First-principles data

Formula	Space group	System	Method	Remark	Calculated electronic band gap [eV]	measured
Janus SnSSe	P3m1	-	B3PW91	-	1.83	SnSSe (alloy, P-3m1): band gap 1.59 eV (nanostructure, diffuse reflectance)
cubic MoC	Fm-3m	-	PBE	-	0.00	band gap 0 eV (NaCl type, a metal, no gap)
β-Co	-	ferromagnetic (111) sheets with alternating magnetization	WC	-	0.00	Co (A1, Fm-3m): band gap 0 eV (metallic, no gap)
MnVBi2Br2	Pm	-	LDA	not the ground state	0.00	-
MgGe2SnS5	P3m1	-	HSE06	-	0.31	-
rutile-type IrO2	-	ε_biax = -1.5% in the (001) plane	vdW-DF-C09	-	0.00	unstrained IrO2 (rutile, P42/mnm): band gap 0 eV (metallic, no gap)
SrPbTiSnO6	P4_2/mmc	-	HSEsol	-	3.84	-
GaB3As2Sb2	P3m1	at 12 GPa	PBEsol	-	0.00	-